Computed values

PBEsol gives MoAu8 in I4/mmm, No. 139 an elastic stiffness c13 of 170.8 GPa, an elastic stiffness c33 of 182.8 GPa, an elastic stiffness c44 of 40.97 GPa, a maximum spin magnetic moment on a single atom of 1.378 μB, a ν (Hill average) of 0.442 and a polycrystalline longitudinal elastic wave velocity vl of 3.330 km s⁻¹.
r²SCAN gives In8Bi2AsP3 in Pm, No. 6 a density of states within about 0.4 eV of the Fermi energy of 0.338 states/eV per atom, a G_VRH of 22.29 GPa, an isotropic Young's modulus in the Voigt–Reuss–Hill (VRH) scheme of 58.82 GPa, a ν (Hill average) of 0.320, a polycrystalline longitudinal elastic wave velocity vl of 3.443 km s⁻¹ and a transverse acoustic velocity vT in polycrystalline form of 1.773 km s⁻¹.
AM05 predicts that RuCu2Al4 in Cmmm, No. 65 has a density of states within about 0.2 eV of the Fermi energy of 0.290 states/eV per atom.
optB86b-vdW gives lithium niobate-type zinc metagermanate a calculated smallest direct gap of 1.797 eV.
r²SCAN+D3(BJ) predicts that FePtSe in P-3m1 (on the lattice of FeNiSe) has an average distance from each atom to its closest neighbor of 2.462 angstrom and an average Pt-site bond length (10 nearest neighbors) of 2.634 angstrom.
r²SCAN+rVV10 predicts that AlB2N3 in Cm, No. 8 has an average volume per atom of 9 Å³ per atom.
PBEsol+SOC predicts that LaCo in P6_3/mmc, No. 194 (remark: doubtful) has a net spin moment of 0.3 μ_B/atom.
PET-OMAD-S (machine-learned potential) predicts that rock-salt lead selenide (at p = 2 GPa) has an average volume per atom of 27 Å³ per atom. In experiments on PbSe (Fm-3m) at ambient pressure, the volume is 28.67 Å³/atom (298 K, diffraction).
PBEsol predicts that PdZnIn4 in P4/mmm, No. 123 has a density of states within about 0.2 eV of the Fermi energy of 0.356 states/eV per atom, a G_VRH of 26.55 GPa, an isotropic Young's modulus in the Voigt–Reuss–Hill (VRH) scheme of 70.07 GPa, an elastic stiffness c11 of 106.2 GPa, an elastic stiffness c12 of 52.05 GPa and an elastic stiffness c13 of 46.44 GPa.
PET-OMat-S (machine-learned potential) predicts that Ti2VIr2CoAl2 in I-4, No. 82 has a transverse acoustic velocity vT in polycrystalline form of 3.090 km s⁻¹ and a Debye temperature from elastic wave velocities of 424.6 K.
MS2 predicts that Cd6S2SeTe3 in Cm (-1% biaxial strain in the (001) plane) has an electron effective mass m* of 0.10 m0.
GW (G0W0 from HSE06) predicts that ScBiO4 in Cmmm (+0.5% biaxial strain in the (010) plane) has a calculated electronic band gap of 2.3 eV.